{"compound": "ordered Sc0.25In0.25Al0.5N", "space_group": "No. 123", "method": "GGA-PBEsol", "unit-cell edge length a [Å]": 3.082, "c-axis lattice parameter [Å]": 8.711, "ρ_calc [g/cc]": 5.414, "mean NN distance [Å]": 2.144}
{"compound": "ZnMn2Te4", "space_group": "No. 227", "system": "(111)-plane biaxial strain: +0.75%", "method": "GGA-PBE", "unit-cell edge length a [Å]": 11.53, "ρ_calc [g/cc]": 5.949, "mean NN distance [Å]": 2.705, "distance from zinc to the closest atom in its first coordination shell [Å]": 2.671, "longest Zn–neighbour distance in the first coordination sphere [Å]": 2.678, "strain perpendicular to the (111) plane [%]": -0.608, "lab value": "unstrained ZnMn2Te4 (spinel, Fd-3m): a = 11 Å (sample contains ZnTe and unknown impurity, X-ray diffraction)"}
{"compound": "Na3Cr2Co2O8", "space_group": "Pmmn", "method": "PBE+U", "unit-cell edge length a [Å]": 2.942, "b-axis lattice constant [Å]": 11.02, "c-axis lattice parameter [Å]": 10.06}
{"compound": "tetragonal WO3", "space_group": "P4/ncc", "method": "GGA-PBE", "unit-cell edge length a [Å]": 5.341, "c-axis lattice parameter [Å]": 7.969, "ρ_calc [g/cc]": 6.775, "mean NN distance [Å]": 1.842, "distance from oxygen to the closest atom in its first coordination shell [Å]": 1.769, "longest O–neighbour distance in the first coordination sphere [Å]": 1.915, "lab value": "a = 5.288, c = 7.863 Å (diffraction); WO3 (P21/c): density = 7.16 g/cm³"}
{"compound": "TaVSe5", "space_group": "No. 107", "system": "under 4 GPa pressure", "method": "GGA-PBEsol", "unit-cell edge length a [Å]": 6.579, "c-axis lattice parameter [Å]": 10.61, "ρ_calc [g/cc]": 4.532, "mean NN distance [Å]": 2.275, "distance from tantalum to the closest atom in its first coordination shell [Å]": 2.303, "longest Ta–neighbour distance in the first coordination sphere [Å]": 2.415}
{"compound": "MgSnSeTe", "space_group": "No. 187", "system": "under 1.5 GPa pressure", "method": "r2SCAN+rVV10", "unit-cell edge length a [Å]": 4.421, "c-axis lattice parameter [Å]": 15.96, "ρ_calc [g/cc]": 4.298, "mean NN distance [Å]": 2.685, "distance from magnesium to the closest atom in its first coordination shell [Å]": 2.625, "longest Mg–neighbour distance in the first coordination sphere [Å]": 2.681}
{"compound": "NdCrS3", "space_group": "No. 62", "method": "GGA-PBE", "unit-cell edge length a [Å]": 7.669, "b-axis lattice constant [Å]": 3.770, "c-axis lattice parameter [Å]": 13.17, "lab value": "a = 7.69, b = 3.77, c = 13.06 Å (on the paper's own axes)"}
{"compound": "Pb3SeO6", "space_group": "No. 63", "system": "under 6 GPa pressure", "method": "r2SCAN+rVV10", "unit-cell edge length a [Å]": 10.27, "b-axis lattice constant [Å]": 11.13, "c-axis lattice parameter [Å]": 5.733, "ρ_calc [g/cc]": 8.072, "mean NN distance [Å]": 1.945, "distance from selenium to the closest atom in its first coordination shell [Å]": 1.635}
{"compound": "berthierite (FeSb2S4)", "space_group": "Pnma", "method": "r²SCAN", "unit-cell edge length a [Å]": 11.29, "b-axis lattice constant [Å]": 3.644, "c-axis lattice parameter [Å]": 13.85, "ρ_calc [g/cc]": 4.982, "mean NN distance [Å]": 2.365, "distance from iron to the closest atom in its first coordination shell [Å]": 2.252, "lab value": "a = 11.401, b = 3.758, c = 14.148 Å (diffraction, on the paper's own axes), density = 4.64 g/cm³ (berthierite)"}
{"compound": "Ba2VO4", "space_group": "P21/c", "method": "PBE+U", "unit-cell edge length a [Å]": 6.238, "b-axis lattice constant [Å]": 7.752, "c-axis lattice parameter [Å]": 11.73, "lattice angle β of the conventional cell [degrees]": 117.4, "lab value": "a = 6.019 Å (powder, Guinier XRD, on the paper's own axes)"}
{"compound": "CoPt2PdSi4", "space_group": "Pm", "system": "+1% biaxial strain in the (100) plane", "method": "GGA-PBE", "unit-cell edge length a [Å]": 5.405, "b-axis lattice constant [Å]": 3.542, "c-axis lattice parameter [Å]": 6.055, "ρ_calc [g/cc]": 9.567, "mean NN distance [Å]": 2.380, "distance from platinum to the closest atom in its first coordination shell [Å]": 2.414}
{"compound": "TiPt2S2Se4", "system": "2D form, uniaxially strained by +1% along a shortest lattice vector", "method": "r²SCAN", "unit-cell edge length a [Å]": 3.642, "b-axis lattice constant [Å]": 18.22, "mean NN distance [Å]": 2.443, "thickness d from the bottommost to the topmost atom [Å]": 3.121, "distance from selenium to the closest atom in its first coordination shell [Å]": 2.471, "longest Se–neighbour distance in the first coordination sphere [Å]": 2.651}
{"compound": "Na6Cl5I", "space_group": "No. 65", "system": "(001)-plane biaxial strain: +1%", "method": "GGA-PBEsol", "unit-cell edge length a [Å]": 5.850, "b-axis lattice constant [Å]": 17.34, "c-axis lattice parameter [Å]": 5.761, "ρ_calc [g/cc]": 2.513, "mean NN distance [Å]": 2.814, "distance from iodine to the closest atom in its first coordination shell [Å]": 2.880}
{"compound": "Sn7Ge3Si2", "space_group": "No. 156", "system": "under uniaxial strain of -2.4% in the [1-100] direction", "method": "GGA-PBE", "unit-cell edge length a [Å]": 4.345, "c-axis lattice parameter [Å]": 21.78, "ρ_calc [g/cc]": 5.071, "mean NN distance [Å]": 2.622, "distance from germanium to the closest atom in its first coordination shell [Å]": 2.497, "longest Ge–neighbour distance in the first coordination sphere [Å]": 2.700}
{"compound": "In2GaAlN4", "space_group": "P3m1", "system": "at 3 GPa", "method": "GGA-PBE", "unit-cell edge length a [Å]": 3.343, "c-axis lattice parameter [Å]": 11.00, "ρ_calc [g/cc]": 5.963, "mean NN distance [Å]": 1.980, "distance from aluminum to the closest atom in its first coordination shell [Å]": 1.866, "longest Al–neighbour distance in the first coordination sphere [Å]": 2.003}
{"compound": "1T-PdTe2", "system": "under 2 GPa pressure", "method": "r²SCAN", "unit-cell edge length a [Å]": 4.042, "c-axis lattice parameter [Å]": 5.130, "ρ_calc [g/cc]": 8.275, "mean NN distance [Å]": 2.708, "distance from palladium to the closest atom in its first coordination shell [Å]": 2.708, "longest Pd–neighbour distance in the first coordination sphere [Å]": 2.708, "lab value": "PdTe2 (Cd(OH)2 type, P-3m1) at ambient pressure: a = 4.037, c = 5.126 Å (293 K, X-ray powder diffraction); PdTe2 (CdI2 type, P-3m1) at ambient pressure: density = 8.29 g/cm³ (polycrystal)"}
{"compound": "ZrSe2", "space_group": "No. 164", "system": "under uniaxial strain of -4.5% in the [11-20] direction", "method": "PBE+D3(BJ)", "unit-cell edge length a [Å]": 3.714, "c-axis lattice parameter [Å]": 6.062, "ρ_calc [g/cc]": 5.875, "mean NN distance [Å]": 2.662, "distance from zirconium to the closest atom in its first coordination shell [Å]": 2.662, "longest Zr–neighbour distance in the first coordination sphere [Å]": 2.688, "lab value": "unstrained ZrSe2 (CdI2 type, P-3m1): a = 3.79, c = 6.18 Å; unstrained ZrSe2 (hexagonal, P-3m1): density = 5.48 g/cm³"}
{"compound": "Ba2CeZrO6", "space_group": "No. 123", "method": "GGA-PBEsol", "unit-cell edge length a [Å]": 6.096, "c-axis lattice parameter [Å]": 4.297, "ρ_calc [g/cc]": 6.260, "mean NN distance [Å]": 2.295, "distance from barium to the closest atom in its first coordination shell [Å]": 3.044, "longest Ba–neighbour distance in the first coordination sphere [Å]": 3.048}
{"compound": "Fe3NiB2", "space_group": "No. 42", "system": "under uniaxial strain of -2% in the [001] direction", "method": "GGA-PBEsol", "unit-cell edge length a [Å]": 4.200, "b-axis lattice constant [Å]": 7.068, "c-axis lattice parameter [Å]": 6.951, "ρ_calc [g/cc]": 7.978, "mean NN distance [Å]": 2.117, "distance from iron to the closest atom in its first coordination shell [Å]": 2.118}
{"compound": "Zr4AlN3", "space_group": "No. 194", "system": "under 7.5 GPa pressure", "method": "GGA-PBEsol", "unit-cell edge length a [Å]": 3.180, "c-axis lattice parameter [Å]": 24.55, "ρ_calc [g/cc]": 6.703, "mean NN distance [Å]": 2.320, "distance from zirconium to the closest atom in its first coordination shell [Å]": 2.225, "longest Zr–neighbour distance in the first coordination sphere [Å]": 2.275}
{"compound": "ordered InP0.4As0.6", "space_group": "No. 44", "system": "(010)-plane biaxial strain: +1.5%", "method": "r²SCAN", "unit-cell edge length a [Å]": 4.327, "b-axis lattice constant [Å]": 21.11, "c-axis lattice parameter [Å]": 6.110, "ρ_calc [g/cc]": 5.120, "mean NN distance [Å]": 2.603, "distance from indium to the closest atom in its first coordination shell [Å]": 2.573}
{"compound": "pyrite RuS2", "system": "under 6 GPa pressure", "method": "r²SCAN", "unit-cell edge length a [Å]": 5.575, "ρ_calc [g/cc]": 6.332, "mean NN distance [Å]": 2.222, "lab value": "RuS2 (laurite, Pa-3) at ambient pressure: density = 6.248 g/cm³ (X-ray density); RuS2 (pyrite, Pa-3) at ambient pressure: a = 5.6 Å (298 K, X-ray diffraction)"}
{"compound": "CeAg2Si2", "space_group": "No. 139", "method": "GGA-PBEsol", "unit-cell edge length a [Å]": 4.174, "c-axis lattice parameter [Å]": 10.54, "ρ_calc [g/cc]": 7.450, "mean NN distance [Å]": 2.579, "lab value": "a = 4.247, c = 10.64 Å (diffraction)"}
{"compound": "Mo3IrCuAl3", "space_group": "No. 156", "method": "GGA-PBEsol", "unit-cell edge length a [Å]": 4.245, "c-axis lattice parameter [Å]": 7.914, "ρ_calc [g/cc]": 8.398, "mean NN distance [Å]": 2.565, "distance from aluminum to the closest atom in its first coordination shell [Å]": 2.491, "longest Al–neighbour distance in the first coordination sphere [Å]": 3.136}
{"compound": "Cd5Al3", "space_group": "Amm2", "system": "-1.5% biaxial strain in the (001) plane", "method": "GGA-PBEsol", "unit-cell edge length a [Å]": 5.107, "b-axis lattice constant [Å]": 5.594, "distance from cadmium to the closest atom in its first coordination shell [Å]": 2.796}
{"compound": "FeCoPd", "space_group": "No. 107", "method": "GGA-PBE", "unit-cell edge length a [Å]": 2.813, "c-axis lattice parameter [Å]": 9.828, "ρ_calc [g/cc]": 9.446, "mean NN distance [Å]": 2.488}
{"compound": "ordered Cd0.5Zn0.5S", "space_group": "No. 115", "system": "P-4m2 ordered phase", "method": "GGA-PBE", "unit-cell edge length a [Å]": 3.998, "c-axis lattice parameter [Å]": 5.749, "ρ_calc [g/cc]": 4.370, "mean NN distance [Å]": 2.422}
{"compound": "TaW3C2", "space_group": "P63/mmc", "method": "GGA-PBEsol", "unit-cell edge length a [Å]": 3.003, "c-axis lattice parameter [Å]": 19.57, "ρ_calc [g/cc]": 16.44, "mean NN distance [Å]": 2.253, "distance from carbon to the closest atom in its first coordination shell [Å]": 2.095, "longest C–neighbour distance in the first coordination sphere [Å]": 2.174}
{"compound": "PbHfO3", "space_group": "No. 38", "system": "(100)-plane biaxial strain: +2.4%", "method": "r²SCAN", "unit-cell edge length a [Å]": 4.046, "b-axis lattice constant [Å]": 5.968, "c-axis lattice parameter [Å]": 6.067, "ρ_calc [g/cc]": 9.832, "mean NN distance [Å]": 2.098, "distance from oxygen to the closest atom in its first coordination shell [Å]": 2.022}
{"compound": "ordered Hg0.5Zn0.5Se", "space_group": "No. 156", "system": "under 0.5 GPa pressure", "method": "GGA-PBE", "unit-cell edge length a [Å]": 4.215, "c-axis lattice parameter [Å]": 34.88, "ρ_calc [g/cc]": 6.561, "mean NN distance [Å]": 2.557, "distance from mercury to the closest atom in its first coordination shell [Å]": 2.658, "longest Hg–neighbour distance in the first coordination sphere [Å]": 2.675}
{"compound": "Ga6SeS5", "space_group": "No. 8", "method": "PBE+D3(BJ)", "unit-cell edge length a [Å]": 15.64, "b-axis lattice constant [Å]": 3.646, "c-axis lattice parameter [Å]": 11.44, "ρ_calc [g/cc]": 4.083, "mean NN distance [Å]": 2.369, "lattice angle β of the conventional cell [degrees]": 124.9}
{"compound": "NiAl5", "space_group": "C2/m", "system": "-1.5% uniaxial strain along [100]", "method": "GGA-PBE", "unit-cell edge length a [Å]": 13.92, "b-axis lattice constant [Å]": 2.877, "c-axis lattice parameter [Å]": 4.749, "ρ_calc [g/cc]": 3.584, "mean NN distance [Å]": 2.651, "distance from aluminum to the closest atom in its first coordination shell [Å]": 2.612}